Simulation summary

HISS predicts that IrAl5 in Pmmm has a DOS near EF (about ±0.2 eV) of 0.298 states/eV per atom. mBJ predicts that rhombohedral CdTlPSe in R3m (with the lattice vectors of CdInPSe) has a computed Eg (direct) of 0.470 eV. WC predicts that trigonal VNbP₂ in P-3m1 has a DOS near EF (about ±0.2 eV) of 0.570 states/eV per atom and an average electron speed at the Fermi level of 2.626 10⁵ m/s. vdW-DF-C09 predicts that A15 Ti₃Au has a mean atomic volume of 16.1 Å³/atom. Measurements on it find a volume of 16.54 Å³/atom (diffraction).